Task: estimate the HSE06@PBE result for ordered InSe0.75S0.25 (space group P3m1, #156).
Answer: computed E_gap 1.08 eV

Q: What does DFT (LDA) give for rhombohedral BaTiO3 (-1.2% uniaxial strain along [1-100])?
A: The computed smallest valence-to-conduction band gap at the same k-point is 2.941 eV.
In experiments on unstrained BaTiO3 (tetragonal, P4mm), the smallest direct gap is 3.05 eV (single crystal, 298 K, from k^2 extrapolation, optical absorption edge).

Q: What does PBE+D3 give for CdSiAs2 (space group P3m1) (at 2 GPa)?
A: The mean density of states in a window of roughly ±0.2 eV centred on EF is 0.388 states/eV per atom and the average vF is 3.840 10⁵ m/s.

Task: estimate the DFT-PBE result for YGaAl2N4 (space group P3m1, #156).
Answer: unit-cell edge length a 3.294 Å, cell length c 10.81 Å, ρ_calc 4.393 g/cm^3, nearest-neighbor distance averaged over all atoms 1.959 Å, d_min(Y–first shell) 2.132 Å and distance from yttrium to the furthest atom in its first coordination sphere 2.348 Å

Q: What does WC give for NaNiTe2 (space group C2/c, #15)?
A: The magnetic moment per atom is 0.08 μB per atom.

Q: What does DFT-r2SCAN give for YSc2InN4 (space group Pmm2, #25) (-2% biaxial strain in the (001) plane)?
A: The distance from indium to the furthest atom in its first coordination sphere is 2.425 Å and the out-of-plane strain normal to (001) is 1.167 %.

Q: What does MACE-MPA-0 (machine-learned potential) give for TiMo2SnS8 (space group C2/m, #12)?
A: The incompressibility is 45 GPa.

Q: What does DFT-PBE give for cubic perovskite SrZrO3?
A: The mean atomic volume is 14.6 Å3/atom.
Experimentally, SrZrO3 (Pnma) has a volume of 13.79 Å³/atom (diffraction).

Task: estimate the SevenNet-0 (machine-learned potential) result for LaAlO3 (space group Imma, #74) (at 2 GPa).
Answer: mean atomic volume 11.0 Å3/atom
As measured, LaAlO3 (Pm-3m) at ambient pressure has a volume of 11.11 Å³/atom (diffraction).

Task: estimate the rev-vdW-DF2 result for hexagonal BN (+1.5% biaxial strain in the (0001) plane).
Answer: out-of-plane strain normal to (0001) 0.246 %

Q: What does DFT-r2SCAN give for zircon-type ScPO4 (space group I41/amd, #141) (+0.75% uniaxial strain along [110]) (remark: doubtful)?
A: The average electron effective mass is 2.65 m_e.

Q: What does DFT-PBEsol give for hexagonal La2O3 (+3% biaxial strain in the (0001) plane)?
A: The direction-averaged hole mass mh (harmonic mean) is 1.642 m_e, the strain energy is 18.80 meV/atom and the half-trace of the in-plane stress tensor (compression negative) is 6.142 GPa.

Task: estimate the DFT-PBEsol result for AlBSb2 (space group R3m, #160) (+2.25% biaxial strain in the (0001) plane, other dimensions held).
Answer: mean density of states in a window of roughly ±0.2 eV centred on EF 0.046 states/eV per atom, strain energy 10.44 meV/atom and half-trace of the in-plane stress tensor (compression negative) 3.080 GPa

Q: What does DFT-PBEsol give for Ti2Co2NiSi4 (space group P3m1, #156) (-1.5% biaxial strain in the (11-20) plane)?
A: The mean atomic volume is 13.5 Å3/atom.

Task: estimate the PBE+D3(BJ) result for Ti2CS2 (space group I4/mmm, #139) (at 6 GPa).
Answer: mean atomic volume 14.9 Å3/atom

Q: What does DFT-PBEsol give for Fe2YSi2 (space group I4/mmm)?
A: The mean atomic volume is 14.5 Å3/atom.

Q: What does DFT-PBEsol give for MgGaScO4 (space group Imma)?
A: The average electron effective mass is 0.34 m_e.

Task: estimate the DFT-PBEsol result for LaMn2Ni3 (space group P6/mmm, #191).
Answer: formation energy from the elements -0.10 eV per atom

Q: What does DFT-PBE give for ordered Sn0.25Ge0.625Si0.125 (space group P3m1, #156)?
A: The mean density of states in a window of roughly ±0.2 eV centred on EF is 0.086 states/eV per atom.

Task: estimate the PBE0@PBE result for a nanosheet of PbCl2.
Answer: conduction band minimum below the vacuum level 3.57 eV

Task: estimate the PET-OMat-S (machine-learned potential) result for CdMgW2O8 (space group P2, #3).
Answer: shear modulus (VRH average) 52.47 GPa, E_VRH 138.0 GPa, Poisson's ratio νH in the Hill approximation 0.315, aggregate compressional wave velocity VP 5.244 km/s, polycrystalline shear wave velocity 2.725 km/s and Debye temperature from elastic constants 392.4 K

Q: What does DFT-r2SCAN give for Ti3Cu2Al2 (space group I4mm)?
A: The mean atomic volume is 14.8 Å3/atom.

Q: What does DFT-PBEsol give for ordered Hf0.5Zr0.5Si (space group Pmm2, #25)?
A: The mean atomic volume is 17.7 Å3/atom.

Task: estimate the DFT-r2SCAN result for AlB2-type NbB2 (space group P6/mmm, #191).
Answer: mean atomic volume 9.3 Å3/atom

Task: estimate the DFT-PBEsol result for Mg2Ge2N3Cl3 (space group R3, #146) (+2.4% biaxial strain in the (10-10) plane).
Answer: average electron effective mass 0.36 m_e

Q: What does DFT-r2SCAN give for Ta4WTi2C7 (space group Cm) (-1.6% biaxial strain in the (001) plane)?
A: The distance from tantalum to the furthest atom in its first coordination sphere is 2.239 Å and the out-of-plane strain normal to (001) is 0.990 %.

Q: What does PBE+D3(BJ) give for a nanosheet of Ti4SSeTe6?
A: The mean density of states in a window of roughly ±0.2 eV centred on EF is 0.457 states/eV per atom.

Q: What does DFT-r2SCAN give for TaNb2N3 (space group R32, #155) (-1% biaxial strain in the (0001) plane)?
A: The computed E_gap is 0.00 eV.

Q: What does DFT-r2SCAN give for Na6PtV2F18 (space group P1)?
A: The maximum site-projected spin moment is 0.960 μ_B.

Q: What does DFT (LDA) give for half-Heusler LuPtBi (space group F-43m)?
A: The mean atomic volume is 23.0 Å3/atom.

Task: estimate the DFT-PBE result for ordered Cd0.5Zn0.5S (space group P3m1, #156).
Answer: static εr 9.8

Task: estimate the rVV10 result for alpha-GeSe (-2% biaxial strain in the (100) plane) (remark: without LO-TO splitting).
Answer: highest Γ-point phonon frequency 206 1/cm
When unstrained GeSe (gamma, hexagonal layered, P63mc) is measured, the highest zone-centre phonon is 269 cm⁻¹ (Raman spectroscopy).